Q: What does PBEsol give for cubic perovskite cesium strontium fluoride?
A: The calculated density is 4.323 g/cm3, the average nearest-neighbour interatomic distance is 2.567 Å, the length of lattice vector a is 4.742 Å and the average nearest-neighbor distance at the 6-coordinate Sr site is 2.371 Å.
In the lab, it shows a = 4.75 Å.

Q: What does rev-vdW-DF2 give for trigonal PtSiCSn (P3m1, #156)?
A: The formation energy is 0.13 eV/atom.

Task: estimate the PBEsol result for willemite-II silicon nitride ((110) in-plane biaxial strain of -4.5%).
Answer: calculated density 3.698 g/cm3, average nearest-neighbour interatomic distance 1.704 Å, minimum distance from Si to its nearest neighbors 1.699 Å, longest Si bond length in the first coordination shell 1.737 Å and (110) out-of-plane strain 2.599 %
Measurements on unstrained Si3N4 (phase not stated) find a density of 3190 kg/m³ (298 K).

Task: estimate the r2SCAN result for trigonal NbMoN₂ (P3̄m1, #164) (uniaxial strain ∥ [0001]: -4.5%).
Answer: average transverse strain 1.333 %

Task: estimate the r2SCAN result for monoclinic indium tantalate (InTaO₄) (P2/c, #13) (fixed GdTaO₄ cell).
Answer: lowest q = 0 optical phonon frequency ν_opt (minus sign if imaginary) 91.74 cm^-1

Task: estimate the r2SCAN result for orthorhombic Ni₂CuIn₃ (Cmmm, #65) (fixed Ni₂AuIn₃ cell).
Answer: average nearest-neighbour interatomic distance 2.676 Å and average nearest-neighbor distance at the 10-coordinate Cu site 2.728 Å

Q: What does PBE give for Fe2CoNiB2 (Pma2)?
A: The net magnetic moment μ is 0.85 μB per atom.

Q: What does r2SCAN give for monoclinic HfNbN₂ (C2/m, #12)?
A: The calculated density is 11.06 g/cm3, the average nearest-neighbour interatomic distance is 2.191 Å, the length of lattice vector a is 10.39 Å, the b-axis length is 3.151 Å, the c is 5.596 Å and the angle between the a and c axes of the conventional cell is 101.2 deg.

Task: estimate the PBE+U result for orthorhombic EuPdAl₄ (Pmma, #51).
Answer: maximum local spin moment 6.720 μB

Task: estimate the r2SCAN result for Pb3SnTi2O9 (Cmmm) (at 3 GPa) (remark: doubtful).
Answer: reciprocal of the direction-averaged inverse hole effective mass 0.520 m0

Q: What does PW91 give for rhombohedral bismuth (at a pressure of 4.5 GPa) (remark: doubtful)?
A: The electronic DOS in a window of about ±0.2 eV centered on the Fermi energy is 0.063 states/eV per atom, the Drude plasma energy ħω_p averaged over directions is 2.758 eV, the basal-plane Drude plasma energy ħω_p is 3.087 eV, the c-axis Drude plasma frequency is 1.940 eV, the ρ0λ averaged over transport directions is 58.68 10⁻¹⁶ Ω m² and the ρλ figure of merit for basal-plane transport is 48.22 10⁻¹⁶ Ω m².

Task: estimate the PBE result for CuPt-ordered GaP₀.₅As₀.₅ (uniaxial strain ∥ [112̄0]: -1%).
Answer: average volume per atom 22.1 Å3/atom

Q: What does PBEsol give for monoclinic Sc₂InAlN₄ (P2/m, #10) (under +5.4% shear between [100] and [010]) (remark: doubtful)?
A: The average electron effective mass is 0.53 m0.

Q: What does GFN1-xTB (tight binding) give for trigonal TaSi₃C₂Ge₂ (P3m1, #156)?
A: The average volume per atom is 15.3 Å3/atom.

Task: estimate the PBE+D3(BJ) result for trigonal ordered ReS₁.₅Se₀.₅ (P3m1, #156).
Answer: average volume per atom 17.4 Å3/atom

Task: estimate the GFN1-xTB (tight binding) result for tetragonal ordered AlP₀.₈As₀.₂ (I4̄, #82).
Answer: Voigt–Reuss–Hill shear modulus 36.47 GPa, VRH Young's modulus 93.16 GPa, C11 110.0 GPa, C12 45.30 GPa, C13 53.71 GPa and C33 102.0 GPa

Task: estimate the SevenNet-0 (machine-learned potential) result for tetragonal Ag₆O₂ClBr (P4/mmm, #123).
Answer: average volume per atom 18.1 Å3/atom

Task: estimate the PET-MAD-S 1.6 (machine-learned potential) result for orthorhombic nickel diantimonide (NiSb₂) (Pnnm, #58) (remark: without LO-TO splitting).
Answer: maximum zone-center phonon frequency (no LO-TO splitting) 238 cm^-1

Q: What does MS2 give for hexagonal Lu₂GaScSe₆ (P6̄m2, #187)?
A: The calculated direct gap Eg,dir is 0.182 eV.

Task: estimate the WC result for hexagonal TiMn₂ (P6₃/mmc, #194) (remark: doubtful).
Answer: net magnetic moment μ 0.00 μB per atom

Q: What does WC give for fluorite-type magnesium hydride?
A: The average volume per atom is 8.8 Å3/atom.
In experiments on MgH2 (P42/mnm), the volume is 10.27 Å³/atom (diffraction).

Task: estimate the LDA result for trigonal ordered Ge₀.₂₅Si₀.₇₅O₂ (P3, #143) (uniaxial strain ∥ [0001]: +0.8%).
Answer: reciprocal of the direction-averaged inverse hole effective mass 1.796 m0

Task: estimate the PBEsol result for tetragonal Ruddlesden-Popper Sr3Hf2O7 (I4/mmm) (+1% uniaxial strain along [110]).
Answer: average transverse strain -0.280 %

Q: What does PET-MAD-S 1.6 (machine-learned potential) give for orthorhombic MoRuN₂ (Pnnm, #58)?
A: The formation energy is 0.00 eV/atom.

Task: estimate the PBE result for V4CoSb2 (I4/mcm).
Answer: calculated band gap on the k-point mesh, which may exceed the true gap (0 if below 0.1 eV) 0.00 eV

Q: What does PBE+D3(BJ) give for rhombohedral antimony telluride (Sb₂Te₃) (R3̄m, #166)?
A: The Voigt–Reuss–Hill shear modulus is 25.34 GPa, the VRH Young's modulus is 62.95 GPa, the C11 is 80.84 GPa, the C12 is 20.65 GPa, the C13 is 28.42 GPa and the C33 is 53.26 GPa.
As measured, it has a shear modulus of 18 GPa (polycrystal, 300 K, resonant ultrasound) and a Young's modulus of 45 GPa (polycrystal, 300 K, resonant ultrasound).

Task: estimate the PBEsol result for In2PSb (P3m1) (remark: doubtful: the k-mesh, or the interpolation on it, may be too coarse).
Answer: electronic DOS in a window of about ±0.2 eV centered on the Fermi energy 0.061 states/eV per atom

Q: What does SevenNet-0 (machine-learned potential) give for tetragonal SrSnZr₂O₆ (P4/mmm, #123)?
A: The formation energy is -2.76 eV/atom.

Task: estimate the r2SCAN result for hexagonal MoVS₂Se₂ (P6̄m2, #187).
Answer: net magnetic moment μ 0.15 μB per atom

Task: estimate the GFN1-xTB (tight binding) result for Nb (Fm-3m).
Answer: average volume per atom 19.1 Å3/atom
Experiment gives Nb (Im-3m) a volume of 18.56 Å³/atom (diffraction).

Task: estimate the LDA result for Ru2AsS (Pmm2) (at 10 GPa).
Answer: longest Ru bond length in the first coordination shell 2.884 Å and volume change -4.724 %

Q: What does MACE-MPA-0 (machine-learned potential) give for tetragonal ScHfCu₂ (P4/mmm, #123) (uniaxial strain ∥ [100]: -0.5%)?
A: The elastic strain energy is 0.124 meV per atom and the axial stress under uniaxial loading (tensile positive) is -0.460 GPa.